First-principles data

optB88-vdW run on AgPdSi2 [Cmcm] finished: volume = 16.9 Å³/atom
DFT-PBE run on MgSn2O5 [Cmcm] finished: density = 5.251 g/cm³, mean distance to the nearest neighbour = 2.041 Å, lattice constant a = 3.994 Å, lattice constant b = 10.48 Å, lattice constant c = 10.33 Å, mean distance from the Sn site to its 6 nearest neighbours = 2.108 Å
HSEsol run on FeRuBi2O6 [R3] (remark: not the ground state) finished: largest spin moment on one atom = 1.188 μB
DFT-PBEsol run on MoRu [P-6m2], at 7.5 GPa finished: calculated band gap = 0.00 eV [measured: Mo0.5Ru0.5 (alloy) at ambient pressure: band gap = 0 eV (a metal, no gap)]
DFT (LDA) run on CuVCl2F [P2/m] (remark: not the ground state) finished: density of states within about 0.2 eV of the Fermi level = 0.543 states/eV per atom, spin polarisation near the Fermi level = 99.36 %, largest spin moment on one atom = 2.542 μB
DFT-PBE run on matlockite-type bismuth oxychloride finished: hole mass (harmonic mean over directions) = 1.116 m_e
DFT-PBE run on AlNiCo [Cm], under biaxial strain of -1% in the (001) plane finished: magnetic moment = 0.25 μB/atom
DFT-PBEsol run on NiCoSi4 [P4/mmm], under biaxial strain of +1% in the (001) plane (remark: without LO-TO splitting) finished: highest zone-center phonon = 437 cm-1
DFT-PBEsol run on PZT 50/50 [R3m] finished: lattice constant a = 5.703 Å, lattice constant c = 14.16 Å, density = 8.110 g/cm³, mean distance to the nearest neighbour = 2.050 Å
DFT-HSE06 run on In3BN4 [Pm] finished: calculated band gap = 0.99 eV
rev-vdW-DF2 run on Sn2OF2 [C2/m], under biaxial strain of +0.8% in the (100) plane (remark: doubtful: the cell may not be fully relaxed) finished: volume = 18.9 Å³/atom [measured: unstrained Sn2OF2 (C2/m): volume = 18.87 Å³/atom (diffraction)]
DFT (LDA) run on rock-salt TiN [Fm-3m], +1.5% biaxial strain in the (001) plane finished: density of states within about 0.2 eV of the Fermi level = 0.407 states/eV per atom, mean Fermi velocity = 7.241 10⁵ m/s, energy relative to the unstrained cell = 9.440 meV/atom, mean in-plane stress, positive in tension = 10.63 GPa
DFT (LDA) run on Ga6Fe6Sc [Immm] finished: magnetic moment = 0.72 μB/atom
vdW-DF-cx run on Mo2S3Te [Imm2], pressure: 2 GPa finished: calculated smallest direct gap = 0.754 eV
PW91 run on disilicon dinitride oxide [Cmc21], under biaxial strain of -1% in the (001) plane finished: calculated band gap = 5.18 eV
r2SCAN+D3(BJ) run on lanthanum hexaboride [Pm-3m], pressure: 5 GPa finished: density of states within about 0.2 eV of the Fermi level = 0.116 states/eV per atom
PET-OMat-S (machine-learned potential) run on GaInNAs [R3m] finished: shear modulus (Hill average) = 15.17 GPa, Young's modulus (Hill average) = 42.27 GPa, elastic constant C11 = 70.52 GPa, elastic constant C12 = 52.33 GPa, elastic constant C13 = 61.59 GPa, elastic constant C33 = 144.2 GPa
DFT-PBE run on Ga3As2P [I-4m2] finished: elastic constant C33 = 107.5 GPa, elastic constant C44 = 54.97 GPa, Poisson's ratio (Hill average) = 0.227, Vickers hardness (empirical estimate) = 6.647 GPa, longitudinal speed of sound in a polycrystal = 5.120 km/s, transverse speed of sound in a polycrystal = 3.043 km/s
DFT-PBE run on body-centered cubic molybdenum finished: bulk modulus = 263 GPa [measured: bulk modulus = 266 GPa (isothermal, piston-cylinder compression)]
DFT (LDA) run on CuHgSBr [Pmma] (remark: doubtful) finished: hole mass (harmonic mean over directions) = 0.901 m_e
DFT-PBE run on Cr2Si [P-3m1], under biaxial strain of -2.4% in the (11-20) plane (remark: doubtful) finished: volume = 11.6 Å³/atom
GFN1-xTB (tight binding) run on Ga6N5P [Cm] (remark: without LO-TO splitting) finished: highest zone-center phonon = 477 cm-1
MACE-MPA-0 (machine-learned potential) run on CeCo2GeSi [I4mm] finished: volume = 15.8 Å³/atom
DFT-PBE run on TiZr2O6 [Immm], at 1.5 GPa finished: longest distance from Zr to its first shell of neighbours = 2.214 Å, change in volume = -0.623 %
TPSS run on zirconium pentatelluride, 2D slab, under an in-plane biaxial strain of +1.6% finished: work function = 4.51 eV
PBEsol+D3 run on arsenic triiodide [R-3], pressure: 0.5 GPa finished: hole mass (harmonic mean over directions) = 0.991 m_e
PET-OMat-S (machine-learned potential) run on barium monogermanide [Cmcm] finished: volume = 34.1 Å³/atom [measured: volume = 32.45 Å³/atom (diffraction)]
Stillinger-Weber (force field) run on 8H-zinc sulfide, uniaxially strained by +0.75% along [0001] finished: volume = 19.8 Å³/atom [measured: unstrained ZnS (8-layer polytype, P63mc): volume = 19.71 Å³/atom (diffraction)]
DFT-HSE06 run on W3MoSe4Te4 [Pmm2], -3% uniaxial strain along [001] finished: calculated smallest direct gap = 1.349 eV
PBE+D3(BJ) run on YLiPCl [R3m], +2.25% (0001) biaxial strain, out-of-plane dimension fixed finished: calculated smallest direct gap = 2.440 eV
PET-OMAD-S (machine-learned potential) run on WGeO4 [Pnna], under biaxial strain of -0.5% in the (010) plane finished: energy relative to the unstrained cell = 0.413 meV/atom, mean in-plane stress, positive in tension = -1.012 GPa
rev-vdW-DF2 run on SiAs2CSe5 [P3m1], on the lattice of GeAs2CSe5 finished: mean distance to the nearest neighbour = 2.553 Å, mean distance from the Si site to its 6 nearest neighbours = 2.654 Å